First-principles data

According to GGA-PBEsol, monoclinic HfO2 (No. 14) (biaxial ε_∥ = -1%, (010) plane) has a maximum distance from O to its first-shell neighbors of 2.214 Å and an out-of-plane strain normal to (010) of 0.759 %.

At the GGA-PBEsol level, CdCo2SiO6 (No. 164) shows a heat of formation of -1.19 eV per atom.

When SiO2 (P42/mnm) is measured, the optical gap is 8.75 eV (single crystal, 290 K, optical absorption threshold). According to LDA, SiO2 (No. 141) has a computed minimum direct energy gap of 6.758 eV.

At the PBE0@PBE level, MgZn3S2Se2 (No. 156) shows a computed VBM–CBM gap of 3.39 eV.

Measurements on unstrained GaP0.5As0.5 (alloy, F-43m) find a band gap of 2.05 eV. According to PBE0, Ga2PAs (No. 156) (using the In2PAs cell parameters) has a computed VBM–CBM gap of 0.50 eV.

At the HSE06+D3(BJ)-ATM level, HfZrSn2S8 (No. 6) (biaxial ε_∥ = +1%, (001) plane) shows a computed VBM–CBM gap of 1.69 eV.

As measured, unstrained CuI (F-43m) has a hole mass of 1.4 m_e (from emission band temperature shift, exciton-electron collision emission). At the rSCAN level, zinc-blende CuI (biaxial ε_∥ = +1%, (111) plane) shows a directionally averaged hole effective mass (harmonic mean) of 0.511 m₀.

According to PET-OMat-S (machine-learned potential), BaCrSb2 (No. 139) (under uniaxial strain of +1.5% in the [001] direction) has an average volume per atom of 31.4 A^3/atom.

According to HSE06@PBE, a sheet of SnPtS4 (+1.2% biaxial strain in its plane) has a CBM depth below vacuum of 4.59 eV.

According to GGA-PBEsol, L12 LuAl3 has a DOS within ~0.2 eV of E_F of 0.325 states/eV per atom, a Hill-averaged shear modulus G_H of 69.95 GPa, an isotropic Young's modulus in the Voigt–Reuss–Hill (VRH) scheme of 165.1 GPa, an elastic stiffness constant C11 of 174.6 GPa, an elastic stiffness constant C12 of 41.67 GPa and an elastic stiffness constant C44 of 72.35 GPa.

At the GGA-PBEsol level, Fe3AuZn2 (No. 164) shows an average volume per atom of 13.0 A^3/atom.

At the GGA-PBEsol level, TiMoSe2Te2 (No. 156) (remark: doubtful) shows a DOS within ~0.2 eV of E_F of 0.310 states/eV per atom.

According to AM05, B2 WMo (initially P4/mmm) has a ΔE relative to the CsCl-type structure of 1.82 meV per atom.

According to GGA-PBEsol, Cd3Zn3S5Se (No. 8) (biaxial ε_∥ = +1%, (001) plane) has an average electron effective mass of 0.13 m₀.

At the r²SCAN level, a sheet of CdTeMoO6 shows a CBM depth below vacuum of 4.74 eV.

In the lab, unstrained PbBr2 (Pnma) shows a volume of 30.34 Å³/atom (diffraction). According to rev-vdW-DF2, PbBr2 (No. 64) (biaxial ε_∥ = -1%, (001) plane) has an average volume per atom of 36.1 A^3/atom.

Experiment gives CoTe (P63/mmc) a density of 8.77 g/cm³ (B8) and a = 3.9, c = 5.37 Å (NiAs type (B8)). According to GGA-PBEsol, CoTe (No. 194) has a density of 9.268 g cm⁻³, a mean NN distance of 2.576 Å, an a-axis length of 3.852 Å, a c of 5.201 Å and a ⟨d_NN⟩ (Co site, 8-fold coordination) of 2.582 Å.

According to GGA-PBE, Au3Cu4 (No. 44) (+2% (001) biaxial strain, out-of-plane dimension fixed) has a DOS within ~0.2 eV of E_F of 0.281 states/eV per atom.

According to r²SCAN, Ag3MnAs2O8 (No. 15) has a magnetization M of 0.29 μB/atom.

According to GGA-PBE, AgMo3 (No. 221) has an elastic stiffness constant C44 of 145.0 GPa, an unscreened plasma energy averaged over polarisation directions of 6.591 eV, a product of resistivity and electron mean free path, averaged over directions of 7.574 10⁻¹⁶ Ω m², a Voigt-Reuss-Hill Poisson ratio ν_VRH of 0.329, an aggregate compressional wave velocity V_P of 5.694 km/s and an isotropic aggregate V_S of 2.876 km/s.

According to r²SCAN, AlGa4As5 (No. 82) has an average volume per atom of 22.8 A^3/atom.

According to r²SCAN, a sheet of CdSeMoO6 (biaxial in-plane strain ε = -3%) has an average electron effective mass of 1.51 m₀.

At the vdW-DF-cx level, ZnSiN2 (Pna21) (on the lattice of ZnGeN2) shows a computed VBM–CBM gap of 2.48 eV.

At the GGA-PBE level, Y2CdS4 (No. 122) shows an average volume per atom of 24.7 A^3/atom.

According to PET-OMat-S (machine-learned potential), MnCoAlSi (No. 216) has a Hill-averaged shear modulus G_H of 96.10 GPa, an isotropic Young's modulus in the Voigt–Reuss–Hill (VRH) scheme of 248.7 GPa, an elastic stiffness constant C11 of 313.1 GPa, an elastic stiffness constant C12 of 145.2 GPa and an elastic stiffness constant C44 of 105.2 GPa.

At the GGA-PBE level, Pd2Ni2SiGe3 (No. 6) shows a DOS within ~0.2 eV of E_F of 0.327 states/eV per atom.

Experiment gives AlAs (F-43m) a volume of 22.67 Å³/atom (diffraction). At the MACE-MPA-0 (machine-learned potential) level, wurtzite AlAs (P63mc) shows an average volume per atom of 23.5 A^3/atom.

In the lab, Si0.5Ge0.5 (diamond-type random alloy, Fd-3m) shows a highest zone-centre phonon of 490 cm⁻¹ (film, 300 K, Raman scattering). At the Tersoff (force field) level, SiGe (No. 11) (biaxial ε_∥ = -2%, (001) plane) (remark: without LO-TO splitting) shows a top zone-centre optical mode of 534 1/cm.

According to LDA, GeS2 (Pa-3) has a DOS within ~0.4 eV of E_F of 0.436 states/eV per atom.

According to EAM (force field), CoCu2Al (No. 166) has an elastic stiffness constant C44 of 21.25 GPa, a Voigt-Reuss-Hill Poisson ratio ν_VRH of 0.351, an aggregate compressional wave velocity V_P of 4.206 km/s, an isotropic aggregate V_S of 2.014 km/s and a θ_D from elastic constants of 288.1 K.

At the PBE+U level, NaNiCrF6 (P42nm) shows an average volume per atom of 12.4 A^3/atom.

According to PBEsol+U, CuAlO2 (No. 99) (remark: doubtful) has a computed VBM–CBM gap of 0.00 eV.